First-principles data

| compound | space group | system | theory | remark | result | lab value |
|---|---|---|---|---|---|---|
| MgIn | Cmmm, #65 | Li replacing Mg, -2% biaxial strain in the (110) plane (cubic {100}), 1 in 16 substituted | PBE | - | density of states within about 0.4 eV of the Fermi level 0.407 states/eV per atom | - |
| IrTe$_{2}$ | C2/m, #12 | at a (11-20) biaxial strain of +0.75% | PW91 | - | density of states within about 0.4 eV of the Fermi level 0.537 states/eV per atom | - |
| Ga$_{2}$PSb | P3m1, #156 | - | PBEsol | - | density of states within about 0.4 eV of the Fermi level 0.080 states/eV per atom | - |
| PbSi$_{2}$Ge$_{3}$ | P3m1, #156 | biaxial ε$_{∥}$ = +0.75% in (0001) ∥ {111}_cubic | WC | - | density of states within about 0.4 eV of the Fermi level 0.143 states/eV per atom | - |
| Ca$_{3}$NbO$_{4}$ | Pm-3m, #221 | Mg replacing Ca, sublattice concentration 1/12 | PBEsol | - | density of states within about 0.4 eV of the Fermi level 0.385 states/eV per atom | - |
| W$_{2}$CuAl$_{5}$ | P4/mmm, #123 | neutral W vacancy (next to 8 Al and 4 Cu), supercell size: 32 atoms | r²SCAN | - | density of states within about 0.4 eV of the Fermi level 0.190 states/eV per atom | - |
| HgGeSb$_{2}$ | R3m, #160 | Si replacing Sb (next to 3 Ge and 1 Hg), dopant: Si, 7.14% | PBEsol | - | density of states within about 0.4 eV of the Fermi level 0.344 states/eV per atom | - |
| MnNi$_{2}$In | Fm-3m, #225 | - | PBE | - | density of states within about 0.4 eV of the Fermi level 0.694 states/eV per atom; spin polarisation near the Fermi level -29.33 %; largest spin moment on one atom 3.582 μB | ordered moment 3.7 μB (for Mn, 15 K, XMCD) |
| Mg$_{2}$CuAuF$_{6}$ | Fm-3m, #225 | - | r²SCAN | - | density of states within about 0.4 eV of the Fermi level 1.109 states/eV per atom | - |
| GeSc2Se2Te2 | R3m | neutral Te vacancy (next to 3 Ge), 28-atom cell | LDA | - | density of states within about 0.4 eV of the Fermi level 0.285 states/eV per atom | - |
| Hf2AuAl3 | R-3m | - | LDA | - | density of states within about 0.4 eV of the Fermi level 0.630 states/eV per atom | - |
| Ge$_{7}$Si | R3, #146 | Sb replacing Ge (site 2 of 3), dopant: Sb, 14.3% | GFN1-xTB (tight binding) | doubtful: it relaxed to a cell whose proportions differ from the given one's by over 8% | density of states within about 0.4 eV of the Fermi level 0.281 states/eV per atom | - |
| A15 Mo$_{3}$Si | - | - | LDA | - | density of states within about 0.4 eV of the Fermi level 0.490 states/eV per atom | - |
| SrCuSb | P6$_{3}$/mmc, #194 | - | WC | - | density of states within about 0.4 eV of the Fermi level 0.116 states/eV per atom | - |
| Ge$_{3}$Si$_{2}$C | P3m1, #156 | Bi replacing Ge (next to 3 Ge and 1 Si), sublattice concentration 1/12 | PBEsol | - | density of states within about 0.4 eV of the Fermi level 0.186 states/eV per atom | - |
| Be$_{4}$MnRu | P6$_{3}$mc, #186 | neutral antisite Ru on the Mn sublattice, supercell size: 36 atoms | PBE | - | density of states within about 0.4 eV of the Fermi level 0.483 states/eV per atom; spin polarisation near the Fermi level 27.21 %; net spin moment of the cell 13.62 μB; largest spin moment on one atom 2.544 μB | - |
| WCrSi4 | C2/m | - | LDA | - | density of states within about 0.4 eV of the Fermi level 0.185 states/eV per atom | - |
| VTaSe$_{4}$ | P-6m2, #187 | at a (0001) biaxial strain of -0.8% | LDA | - | density of states within about 0.4 eV of the Fermi level 0.680 states/eV per atom; spin polarisation near the Fermi level -6.40 %; largest spin moment on one atom 0.474 μB | - |
| CuAl7 | P2/m | Pb substituting for Al (site 2 of 5), 1 in 28 | PBE+D3(BJ) | - | density of states within about 0.4 eV of the Fermi level 0.398 states/eV per atom | - |
| HfZrC$_{2}$ | R-3m, #166 | neutral antisite Zr on the Hf sublattice, supercell size: 28 atoms | PBE | - | density of states within about 0.4 eV of the Fermi level 0.156 states/eV per atom | - |
| NiPd | P-3m1, #164 | Cu replacing Pd (next to 3 Ni and 9 Pd), dopant: Cu, 8.33% | PBE | - | density of states within about 0.4 eV of the Fermi level 1.465 states/eV per atom; spin polarisation near the Fermi level -51.77 %; net spin moment of the cell 11.12 μB; largest spin moment on one atom 0.783 μB | - |
| Mo | Im-3m | Cr substituting for Mo, 1 in 32 | PBE | - | density of states within about 0.4 eV of the Fermi level 0.670 states/eV per atom | - |
| Hf$_{2}$W$_{2}$C$_{3}$ | R-3m, #166 | neutral C vacancy (next to 3 Hf and 3 W), supercell size: 28 atoms | PBE | - | density of states within about 0.4 eV of the Fermi level 0.511 states/eV per atom | - |
| Na$_{4}$Cu$_{2}$Ti$_{2}$S$_{7}$Cl | P3m1, #156 | long dopant–dopant distance | PBE | doubtful | density of states within about 0.4 eV of the Fermi level 0.361 states/eV per atom | - |